How well do first-principles methods describe Yb(IO3)3·2H2O (P-1)?

Volume: lab: 12.66 Å³/atom (diffraction) | calculated: r2SCAN+rVV10 12.1 Å³/atom